At the DFT (PBE) level, ordered Sn<sub>0.5</sub>Si<sub>0.125</sub>Ge<sub>0.375</sub> (space group P3m1) (-1.5% isotropic strain within the (0001) plane) shows an energy relative to the unstrained cell of 4.692 meV/atom and a mean in-plane stress, positive in tension of -1.708 GPa.
According to DFT (PBEsol), Rb<sub>2</sub>SeCl<sub>3</sub>I<sub>3</sub> (space group R3m) (at a pressure of 2 GPa) has a lattice constant a of 7.428 Å, a lattice constant c of 17.49 Å, a density of 4.393 g/cm³, a mean distance to the nearest neighbour of 2.795 Å, a shortest distance from Cl to its first shell of neighbours of 2.457 Å and a longest distance from Cl to its first shell of neighbours of 2.457 Å.
At the MACE-MPA-0 (machine-learned potential) level, TaNb5P6 (space group P-6) (remark: without LO-TO splitting) shows a highest zone-center phonon of 333 cm-1.
According to PET-OMat-S (machine-learned potential), HfTaFe<sub>4</sub> (space group P6<sub>3</sub>mc) has a bulk modulus of 110 GPa.
According to DFT (PBE), TaNb6C7 (space group R-3m) has a density of states within about 0.4 eV of the Fermi level of 0.371 states/eV per atom.
According to DFT (PBEsol), Y<sub>2</sub>ScIn<sub>3</sub>N<sub>6</sub> (space group C2) (uniaxially strained by +1.6% along [001]) has an energy relative to the unstrained cell of 2.618 meV/atom and a uniaxial stress, positive in tension of 4.104 GPa.
In experiments on unstrained SrTiO3 (Pm-3m), the band gap is 3.2 eV (powder, photoelectrochemical photocurrent spectrum). According to TASK, cubic strontium titanium trioxide (space group Pm-3m) (at the lattice parameters of BaTiO<sub>3</sub>) has a computed band gap of 2.56 eV.
According to DFT (PBE), In2AgSn (space group P4/mmm) has a density of states within about 0.2 eV of the Fermi level of 0.431 states/eV per atom and a mean Fermi velocity of 7.960 10⁵ m/s.